Na2ZnGe2Se6 (I4/mcm) | GGA-PBEsol | cell parameter a 7.739 Å | c-axis lattice parameter 18.646 Å; vs measured: a = 7.757, c = 18.734 Å (293 K, diffraction)
UN (Fm$\bar{3}$m, cubic) | PET-OMATPES (a learned potential that was trained on r2SCAN), at its own relaxed structure and not DFT's | ΔH$_{f}$ -1.54 eV atom⁻¹; vs measured: formation enthalpy = -1.533 eV/atom (NaCl type, 298 K)
CsCl-type TlCl | PET-OMATPES (a learned potential that was trained on r2SCAN), at its own relaxed structure and not DFT's | ΔH$_{f}$ -1.17 eV atom⁻¹; vs measured: formation enthalpy = -49.37 kcal/mol (298 K)
h-TbInO$_{3}$ | r²SCAN | cell parameter a 6.312 Å | c-axis lattice parameter 12.279 Å; vs measured: a = 6.309, c = 12.307 Å (273 K, diffraction)
A15 Nb$_{3}$Pb | optB86b-vdW | ΔH$_{f}$ 0.10 eV atom⁻¹; vs measured: formation enthalpy = -0.1078 eV/atom (high-temperature direct synthesis calorimetry)
rhombohedral LaAlO3 (R-3c) | revPBE+D3 | elastic constant C$_{33}$ 374 GPa | elastic constant C$_{44}$ 111 GPa | elastic constant C$_{66}$ 87.9 GPa; vs measured: C33 = 411 GPa (Brillouin scattering and ultrasound), C44 = 121 GPa (Brillouin scattering and ultrasound), C66 = 93 GPa (Brillouin scattering and ultrasound)
C14 Laves phase TaFe$_{2}$ | r²SCAN | V/N 13.4 A^3/atom
CdI2-type CoBr$_{2}$ | GGA-PBEsol | ΔH$_{f}$ -0.26 eV atom⁻¹; vs measured: formation enthalpy = -220.9 kJ/mol (C6, 298 K)